Within DFT-PBE, orthorhombic VTaO4 [Cmmm] is found to have a D(E) averaged from about 0.2 eV below to about 0.2 eV above E_F of 0.517 states/eV per atom, a near-E_F spin polarization of 94.64 % and a largest local spin magnetic moment μ_spin of 1.755 Bohr magnetons. rhombohedral InAlSb2 [R-3m] was studied in DFT-PBE, where its D(E) averaged from about 0.2 eV below to about 0.2 eV above E_F equals 0.608 states/eV per atom and its average Fermi velocity equals 7.553 10⁵ m/s. Cu3Au-type HfIr3 was studied in SCAN, where its D(E) averaged from about 0.2 eV below to about 0.2 eV above E_F equals 0.590 states/eV per atom and its average Fermi velocity equals 5.125 10⁵ m/s. Within DFT-PBEsol, monoclinic PtPd3SiGe3 [Pm] (+2% (001) biaxial strain) is found to have a D(E) averaged from about 0.2 eV below to about 0.2 eV above E_F of 0.264 states/eV per atom. rhombohedral VCr3Si4 [R3] (+2.4% (0001) biaxial strain) was studied in DFT (LDA), where its D(E) averaged from about 0.2 eV below to about 0.2 eV above E_F equals 0.914 states/eV per atom, its E_strained − E_unstrained equals 16.99 meV per atom and its avg. in-plane stress (+ = tension) equals 9.077 GPa. La2PdAuSi4 [Amm2] was studied in r2SCAN+rVV10, where its D(E) averaged from about 0.2 eV below to about 0.2 eV above E_F equals 0.418 states/eV per atom. Within DFT-PBEsol, tetragonal MnFeNi [I4mm] (+2.25% axial strain in the [001] direction) (remark: not the ground state) is found to have a D(E) averaged from about 0.2 eV below to about 0.2 eV above E_F of 1.420 states/eV per atom, an average Fermi velocity of 2.213 10⁵ m/s, a near-E_F spin polarization of 46.62 % and a largest local spin magnetic moment μ_spin of 2.291 Bohr magnetons. Within rev-vdW-DF2, rhombohedral Ti3Nb2N5 [R-3m] (at the lattice parameters of Hf3Nb2N5) is found to have a D(E) averaged from about 0.2 eV below to about 0.2 eV above E_F of 0.482 states/eV per atom. Within DFT-PBE, trigonal AgNiSb2 [P-3m1] is found to have a D(E) averaged from about 0.2 eV below to about 0.2 eV above E_F of 0.374 states/eV per atom and an average Fermi velocity of 7.143 10⁵ m/s. Within DFT-PBE, PbSnCdSe3 [I4mm] (at 2 GPa) (remark: doubtful) is found to have a D(E) averaged from about 0.2 eV below to about 0.2 eV above E_F of 0.073 states/eV per atom. Within rev-vdW-DF2, trigonal Sn6O [P-31m] is found to have a D(E) averaged from about 0.2 eV below to about 0.2 eV above E_F of 0.547 states/eV per atom. Within PBEsol+D3, rhombohedral Cd2SeTe [R-3m] is found to have a D(E) averaged from about 0.2 eV below to about 0.2 eV above E_F of 0.367 states/eV per atom and an average Fermi velocity of 4.443 10⁵ m/s. Within DFT-PBEsol, cubic AuMnSi [F-43m] is found to have a D(E) averaged from about 0.2 eV below to about 0.2 eV above E_F of 0.212 states/eV per atom, an average Fermi velocity of 9.407 10⁵ m/s, a near-E_F spin polarization of 92.03 % and a largest local spin magnetic moment μ_spin of 3.805 Bohr magnetons. Within revPBE, SnGeSi [P3m1] (remark: doubtful) is found to have a D(E) averaged from about 0.2 eV below to about 0.2 eV above E_F of 0.049 states/eV per atom. A nanosheet of Ge2MoCrTe6 (-2% in-plane biaxial strain) was studied in DFT-PBE, where its D(E) averaged from about 0.2 eV below to about 0.2 eV above E_F equals 0.239 states/eV per atom, its near-E_F spin polarization equals 1.85 %, its largest local spin magnetic moment μ_spin equals 3.096 Bohr magnetons, its E_strained − E_unstrained equals 7.287 meV per atom and its mean in-plane stress (σ_xx + σ_yy)/2 (negative in compression) equals -1.252 N/m. Within SCAN, B1 ZrN (-3% (001) biaxial strain) is found to have a D(E) averaged from about 0.2 eV below to about 0.2 eV above E_F of 0.306 states/eV per atom, an average Fermi velocity of 10.65 10⁵ m/s, an E_strained − E_unstrained of 46.57 meV per atom and an avg. in-plane stress (+ = tension) of -22.73 GPa. Within MS2, Ni3S2 [R32] (-2.4% uniaxial strain along [11-20]) is found to have a D(E) averaged from about 0.2 eV below to about 0.2 eV above E_F of 0.402 states/eV per atom, an E_strained − E_unstrained of 4.246 meV per atom and a uniaxial normal stress (compression negative) of -4.094 GPa. hexagonal Pt2Cu3Al3 [P-6m2] was studied in PW91, where its D(E) averaged from about 0.2 eV below to about 0.2 eV above E_F equals 0.447 states/eV per atom. Hf2Ti3N5 [I4/mmm] was studied in DFT-PBEsol, where its D(E) averaged from about 0.2 eV below to about 0.2 eV above E_F equals 0.380 states/eV per atom. hexagonal In3La3TlGa2 [P-6] was studied in DFT-PBE, where its D(E) averaged from about 0.2 eV below to about 0.2 eV above E_F equals 0.612 states/eV per atom. tetragonal K2OsCl5Br [I4mm] was studied in DFT-PBE, where its D(E) averaged from about 0.2 eV below to about 0.2 eV above E_F equals 0.620 states/eV per atom, its near-E_F spin polarization equals -99.96 % and its largest local spin magnetic moment μ_spin equals 1.456 Bohr magnetons. When Cu (Fm-3m) is measured, the shear modulus is 44 GPa (approximate value). When Cu (fcc, Fm-3m) is measured, the Young's modulus is 130 GPa. Within DFT-PBE, hcp Cu [P63/mmc] is found to have a D(E) averaged from about 0.2 eV below to about 0.2 eV above E_F of 0.332 states/eV per atom, an average Fermi velocity of 9.613 10⁵ m/s, a shear modulus (VRH average) of 49.56 GPa, a VRH-averaged elastic modulus E of 132.8 GPa, a second-order elastic constant C11 of 209.8 GPa and a second-order elastic constant C12 of 118.1 GPa. tetragonal Mn2CoNi [P4/mmm] (applied [100]–[001] shear of +3.6%) was studied in DFT-PBEsol, where its D(E) averaged from about 0.2 eV below to about 0.2 eV above E_F equals 0.848 states/eV per atom, its average Fermi velocity equals 2.582 10⁵ m/s, its near-E_F spin polarization equals 39.17 %, its largest local spin magnetic moment μ_spin equals 3.169 Bohr magnetons, its E_strained − E_unstrained equals 5.222 meV per atom and its shear stress σ_s equals 4.140 GPa. Pt2GeSi [Pmn21] (+1% biaxial strain in the (010) plane, other dimensions held) was studied in DFT-PBEsol, where its D(E) averaged from about 0.2 eV below to about 0.2 eV above E_F equals 0.243 states/eV per atom, its E_strained − E_unstrained equals 3.645 meV per atom and its avg. in-plane stress (+ = tension) equals 3.770 GPa. Within DFT-PBEsol, monoclinic Pd2GeSi [P21/m] ((010)-plane biaxial strain: +2.25%, cell clamped out of plane) is found to have a D(E) averaged from about 0.2 eV below to about 0.2 eV above E_F of 0.284 states/eV per atom, an E_strained − E_unstrained of 14.31 meV per atom and an avg. in-plane stress (+ = tension) of 6.464 GPa. orthorhombic Ag3Cu3Sn2 [Pmm2] (-1.5% (001) biaxial strain) was studied in revTPSS, where its D(E) averaged from about 0.2 eV below to about 0.2 eV above E_F equals 0.280 states/eV per atom. monoclinic SnMoCl4 [P2/m] was studied in rev-vdW-DF2, where its D(E) averaged from about 0.2 eV below to about 0.2 eV above E_F equals 0.284 states/eV per atom, its near-E_F spin polarization equals -26.43 % and its largest local spin magnetic moment μ_spin equals 1.740 Bohr magnetons. Pt2Si3 [P-3m1] was studied in LAK, where its D(E) averaged from about 0.2 eV below to about 0.2 eV above E_F equals 0.391 states/eV per atom. Within DFT-PBEsol, TaTi2VSi4 [Pmm2] (at 8 GPa) is found to have a D(E) averaged from about 0.2 eV below to about 0.2 eV above E_F of 0.563 states/eV per atom. Within DFT-PBEsol, tetragonal MnFeNi6 [P4/mmm] (+3.6% axial strain in the [001] direction) is found to have a D(E) averaged from about 0.2 eV below to about 0.2 eV above E_F of 0.743 states/eV per atom, a near-E_F spin polarization of -44.12 % and a largest local spin magnetic moment μ_spin of 3.234 Bohr magnetons. In the lab, unstrained MnSi (P213) shows an ordered moment of 0.4 μB (for Mn, roughly, in the limit of 0 K). Within rSCAN, FeSi-type MnSi (+3% (111) biaxial strain) is found to have a D(E) averaged from about 0.2 eV below to about 0.2 eV above E_F of 0.313 states/eV per atom, a near-E_F spin polarization of -47.61 % and a largest local spin magnetic moment μ_spin of 2.366 Bohr magnetons. hexagonal NbCrGe [P-62m] was studied in DFT-PBEsol, where its D(E) averaged from about 0.2 eV below to about 0.2 eV above E_F equals 0.563 states/eV per atom.